First-principles data

molybdenum(VI) oxide (MoO<sub>3</sub>) [Pm, #6] by r2SCAN+rVV10 -> volume per atom 13.3 A^3/atom [measured: MoO3 (Pnma): volume = 12.68 Å³/atom (293 K, diffraction)]